U2Nb [P6/mmm, No. 191]
functional: PET-OMat, harmonic (on a structure that the potential relaxed and DFT didn't)
lowest optical phonon at Γ (negative if imaginary) by a learned potential: 71 cm⁻¹
highest phonon at Γ without the LO shift by a learned potential: 180 cm⁻¹
lowest phonon among the waves that double the cell (negative if imaginary) by a learned potential: -64 cm⁻¹
most imaginary phonon (negative, or 0 if there is none) by a learned potential: -64 cm⁻¹
top of the phonon spectrum by a learned potential: 217 cm⁻¹

Bi2Se3 [R-3c, No. 167]
functional: PET-MAD, harmonic (on a structure that the potential relaxed and DFT didn't)
lowest optical phonon at Γ (negative if imaginary) by a learned potential: 33 cm⁻¹
highest phonon at Γ without the LO shift by a learned potential: 171 cm⁻¹
lowest phonon among the waves that double the cell (negative if imaginary) by a learned potential: 20 cm⁻¹
most imaginary phonon (negative, or 0 if there is none) by a learned potential: 0 cm⁻¹
top of the phonon spectrum by a learned potential: 187 cm⁻¹
mean phonon frequency by a learned potential: 95 cm⁻¹
experiment: Bi2Se3 (R-3m): highest zone-centre phonon = 174.5 cm⁻¹ (single crystal, Raman scattering)

TlBiF4 [P21/m, No. 11]
functional: a learned potential, harmonic, on a structure that the potential relaxed and DFT didn't
lowest optical phonon at Γ (negative if imaginary) by a learned potential: -81 cm⁻¹
highest phonon at Γ without the LO shift by a learned potential: 410 cm⁻¹
lowest phonon among the waves that double the cell (negative if imaginary) by a learned potential: -76 cm⁻¹
most imaginary phonon (negative, or 0 if there is none) by a learned potential: -81 cm⁻¹
top of the phonon spectrum by a learned potential: 421 cm⁻¹

KCd4P3 [Amm2]
functional: PET-MAD, harmonic (on a structure that the potential relaxed and DFT didn't)
lowest optical phonon at Γ (negative if imaginary) by a learned potential: 37 cm⁻¹
highest phonon at Γ without the LO shift by a learned potential: 273 cm⁻¹
lowest phonon among the waves that double the cell (negative if imaginary) by a learned potential: -5 cm⁻¹
top of the phonon spectrum by a learned potential: 288 cm⁻¹

Li4CaZnFe4O10 [P1]
functional: PET-OMat, harmonic, on a structure that the potential relaxed and DFT didn't
lowest optical phonon at Γ (negative if imaginary) by a learned potential: 113 cm⁻¹
highest phonon at Γ without the LO shift by a learned potential: 662 cm⁻¹
lowest phonon among the waves that double the cell (negative if imaginary) by a learned potential: 60 cm⁻¹
most imaginary phonon (negative, or 0 if there is none) by a learned potential: 0 cm⁻¹
top of the phonon spectrum by a learned potential: 688 cm⁻¹
mean phonon frequency by a learned potential: 350 cm⁻¹

Li4AgI5 [I-4, No. 82]
functional: a learned potential, harmonic, on a structure that the potential relaxed and DFT didn't
lowest optical phonon at Γ (negative if imaginary) by a learned potential: 37 cm⁻¹
highest phonon at Γ without the LO shift by a learned potential: 326 cm⁻¹
lowest phonon among the waves that double the cell (negative if imaginary) by a learned potential: 21 cm⁻¹
most imaginary phonon (negative, or 0 if there is none) by a learned potential: 0 cm⁻¹
top of the phonon spectrum by a learned potential: 340 cm⁻¹
mean phonon frequency by a learned potential: 154 cm⁻¹

Hf9Ge5Te7 [P3m1, No. 156]
functional: PET-MAD, harmonic (on a structure that the potential relaxed and DFT didn't)
lowest optical phonon at Γ (negative if imaginary) by a learned potential: 7 cm⁻¹
highest phonon at Γ without the LO shift by a learned potential: 234 cm⁻¹
lowest phonon among the waves that double the cell (negative if imaginary) by a learned potential: 4 cm⁻¹
most imaginary phonon (negative, or 0 if there is none) by a learned potential: 0 cm⁻¹
top of the phonon spectrum by a learned potential: 239 cm⁻¹
mean phonon frequency by a learned potential: 129 cm⁻¹

Rb2K2O3 [P2/m, No. 10]
functional: a learned potential, harmonic, on a structure that the potential relaxed and DFT didn't
lowest optical phonon at Γ (negative if imaginary) by a learned potential: 57 cm⁻¹
highest phonon at Γ without the LO shift by a learned potential: 811 cm⁻¹
lowest phonon among the waves that double the cell (negative if imaginary) by a learned potential: -11 cm⁻¹
most imaginary phonon (negative, or 0 if there is none) by a learned potential: -11 cm⁻¹
top of the phonon spectrum by a learned potential: 813 cm⁻¹